DFT results

Task: estimate the r2SCAN result for tetragonal Ag2Pt5Mg [I4/mmm].
Answer: cell length a 3.959 Å, lattice parameter c 16.00 Å, theoretical density 16.09 g/cm3, mean NN distance 2.762 Å and minimum atomic pair distance r_min 2.749 Å

Task: estimate the PBEsol result for the (100) facet of D022 Ni3W (8.9 Å thin film).
Answer: E_vac − EF 5.00 eV

Q: What does PET-MAD-S 1.6 (machine-learned potential) give for ScAuZnAl [F-43m]?
A: The lowest q = 0 optical phonon frequency ν_opt (minus sign if imaginary) is 95.36 cm-1.

Q: What does HSE06 give for AgInSe2 [Pna21]?
A: The mean atomic volume is 28.3 Å3/atom.
In the lab, AgInSe2 (I-42d) shows a volume of 27.00 Å³/atom (diffraction).

Q: What does PBEsol give for Zn substituting for Co in Fe3Co4Al [P4/mmm] (1 in 16)?
A: The cell length a is 3.978 Å, the lattice parameter c is 5.646 Å, the avg. dopant–NN distance (14 neighbors) is 2.621 Å and the lattice volume change on a per-atom basis is 0.812 %.

Task: estimate the HSE12 result for the (10-10) facet of hexagonal Ga2RuSc6 [P-62m] (19.8 Å thin film).
Answer: near-Fermi-level density of states (DOS, window half-width ≈ 0.2 eV) 0.536 states/eV per atom

Task: estimate the r2SCAN+SOC result for the (101) facet of tetragonal InCa4Sb [P4/mmm] (8.6 Å thin film).
Answer: calculated smallest direct gap 0.329 eV

Q: What does optPBE-vdW give for the (10-10) facet of hexagonal Ni6Ge2Si [P-62m] (22.2 Å thin film)?
A: The near-Fermi-level density of states (DOS, window half-width ≈ 0.2 eV) is 0.423 states/eV per atom.

Q: What does r2SCAN give for orthorhombic GaV3N [Cmcm]?
A: The theoretical density is 6.670 g/cm3, the mean NN distance is 2.106 Å, the cell length a is 2.968 Å, the lattice parameter b is 10.13 Å, the lattice parameter c is 7.831 Å and the average distance from N to its 6 nearest neighbors is 1.994 Å.

Task: estimate the r2SCAN result for a neutral Se vacancy in trigonal CrNaSe2 [P-3m1] (36-atom host supercell).
Answer: net spin magnetic moment per cell 29 μ_B and max. atomic spin moment ms 3.457 μ_B

Task: estimate the MS0 result for the (001) facet of tetragonal MnTiSc2Si2 [P-4m2] (7.0 Å thin film) (remark: doubtful).
Answer: near-Fermi-level density of states (DOS, window half-width ≈ 0.2 eV) 0.637 states/eV per atom, spin polarisation in the vicinity of the Fermi level 22.33 % and max. atomic spin moment ms 2.372 μ_B

Q: What does r2SCAN give for a Nb atom occupying a Sc lattice site in rhombohedral CuScO2 (1/7 substitution)?
A: The cell length a is 3.225 Å, the lattice parameter c is 17.14 Å, the avg. dopant–NN distance (6 neighbors) is 2.138 Å and the lattice volume change on a per-atom basis is 0.317 %.

Task: estimate the HSE06 result for a Pd atom occupying a Pt lattice site (site 1 of 2) in tetragonal Pt3Nb [I4/mmm] (doped with 3.7% palladium).
Answer: near-Fermi-level density of states (DOS, window half-width ≈ 0.4 eV) 0.360 states/eV per atom

Task: estimate the HSE06 result for a 2D slab of orthorhombic SnWS4 [Pmmn] (thickness 1 layer) (remark: doubtful: it includes the strain energy of another functional's geometry).
Answer: formation energy from the elements -0.28 eV atom⁻¹

Q: What does HSE06 give for a Ta atom occupying a Hf lattice site (next to 9 Hf, 1 Mo and 4 Pd) in tetragonal PdMoHf4 [P4/mmm] (1/16 substitution) (remark: doubtful: it includes the strain energy of another functional's geometry)?
A: The ΔE_sub is 0.44 eV.

Task: estimate the r2SCAN+rVV10 result for a neutral Te-on-I antisite in Cs2TeCl4I2 [I4/m] (36-atom cell, from the pure elements).
Answer: formation energy 2.19 eV

Task: estimate the r2SCAN+SOC result for Br substituting for Te in Pt2Bi3Te [P-3] (1 in 6) (remark: doubtful: it includes the strain energy of another functional's geometry).
Answer: ΔE_sub 0.59 eV

Task: estimate the LDA result for a neutral Sc vacancy (site 3 of 3) in monoclinic Sc8C5 [C2/m] (26-atom supercell, Sc-rich conditions) (remark: doubtful: it includes the strain energy of another functional's geometry).
Answer: formation energy 4.51 eV

Task: estimate the HSE06 result for neutral interstitial B in monoclinic Zn4Ba3Ge2 [C2/m] (27-atom host supercell).
Answer: near-Fermi-level density of states (DOS, window half-width ≈ 0.4 eV) 0.418 states/eV per atom

Q: What does HSE12s give for a Si atom occupying a Sn lattice site (site 5 of 5) in monoclinic Sn5Ge8C [Cm] (1/15 substitution)?
A: The calculated HOMO-LUMO gap is 0.000 eV.

Q: What does r2SCAN give for the (010) facet of monoclinic AlGaIn2Se6 [C2/c] (8.2 Å thin film)?
A: The calculated smallest direct gap is 0.880 eV.

Q: What does optB88-vdW give for triclinic Hf3CN2 [P-1]?
A: The near-Fermi-level density of states (DOS, window half-width ≈ 0.4 eV) is 0.260 states/eV per atom.

Task: estimate the EAM (force field) result for Mo5Al3 [I4/mcm] (remark: without LO-TO splitting).
Answer: highest optical phonon frequency at Γ 398 cm-1

Q: What does r2SCAN give for the (101) facet of tetragonal Al5Cu4Ni [P4/mmm] (11.6 Å thin film)?
A: The near-Fermi-level density of states (DOS, window half-width ≈ 0.2 eV) is 0.293 states/eV per atom.